Calculated properties

Q: What does PET-OMat-S (machine-learned potential) give for TiAu3 (P4/mmm)?
A: The volume per atom is 17.6 Å3/atom.

Task: estimate the GGA-PBEsol result for Na2TiTeO6 (R-3).
Answer: volume per atom 11.1 Å3/atom

Q: What does PET-OMat-S (machine-learned potential) give for MgBe2S3 (Cc)?
A: The volume per atom is 17.0 Å3/atom.

Q: What does OFR2 give for Mo2SiGe (Cmmm)?
A: The volume per atom is 14.7 Å3/atom.

Q: What does r²SCAN give for Cs2Rb2BeAsP (R3m) (under biaxial strain of +1.5% in the (0001) plane)?
A: The volume per atom is 40.9 Å3/atom.

Task: estimate the LDA result for LaSF (P-6m2).
Answer: volume per atom 18.7 Å3/atom
As measured, LaSF (P4/nmm) has a volume of 19.09 Å³/atom (diffraction).

Task: estimate the LDA result for rock-salt CdO.
Answer: volume per atom 12.6 Å3/atom
Experiment gives it a volume of 12.94 Å³/atom (diffraction).

Q: What does vdW-DF3-opt1 give for wurtzite BeTe (P63mc)?
A: The volume per atom is 22.3 Å3/atom.

Q: What does GFN1-xTB (tight binding) give for Ga2Al3P3As2 (Imm2) (external pressure of 1 GPa)?
A: The volume per atom is 21.6 Å3/atom.

Task: estimate the GGA-PBEsol result for Zr2AgIn (Cmmm).
Answer: volume per atom 20.2 Å3/atom

Q: What does vdW-DF2 give for NaSr2AgCl6 (R3)?
A: The volume per atom is 30.0 Å3/atom.

Q: What does PET-MAD-S 1.6 (machine-learned potential) give for YInF4 (C2/c)?
A: The volume per atom is 18.5 Å3/atom.

Task: estimate the SevenNet-l3i5 (machine-learned potential) result for Heusler YAu2In.
Answer: volume per atom 21.5 Å3/atom
Experiment gives it a volume of 20.58 Å³/atom (diffraction).

Task: estimate the GGA-PBEsol result for Ba3MgTe4 (Pm-3m).
Answer: volume per atom 39.0 Å3/atom

Q: What does HSE06 give for CdHgZn2Te4 (I-4)?
A: The volume per atom is 32.0 Å3/atom.

Q: What does MACE-MPA-0 (machine-learned potential) give for InAl2P2As (I-4m2) (under biaxial strain of -4.5% in the (110) plane)?
A: The volume per atom is 22.5 Å3/atom.

Task: estimate the HSE12 result for ZrMo2SiC4 (P3m1).
Answer: volume per atom 12.7 Å3/atom

Q: What does HSE06 give for Nb3MoRu2 (P4/mmm)?
A: The volume per atom is 15.9 Å3/atom.

Task: estimate the LDA result for NbAuAl2 (P4/mmm).
Answer: volume per atom 15.8 Å3/atom

Q: What does GGA-PBEsol give for Sb3GaN2As2 (Amm2)?
A: The volume per atom is 19.4 Å3/atom.

Q: What does PET-MAD-S 1.6 (machine-learned potential) give for Sr2RuGa (R3m) (under biaxial strain of +1.5% in the (0001) plane)?
A: The volume per atom is 33.2 Å3/atom.

Task: estimate the r²SCAN result for Ge (C2/m).
Answer: volume per atom 23.8 Å3/atom
Experiment gives Ge (Fd-3m) a volume of 22.63 Å³/atom (298 K, diffraction).

Q: What does LDA give for Cd2HgZnSe3S (Pmm2) (under biaxial strain of +2.4% in the (001) plane)?
A: The volume per atom is 25.4 Å3/atom.

Q: What does HSE06 give for ScRh2CuB (P4/mmm)?
A: The volume per atom is 13.4 Å3/atom.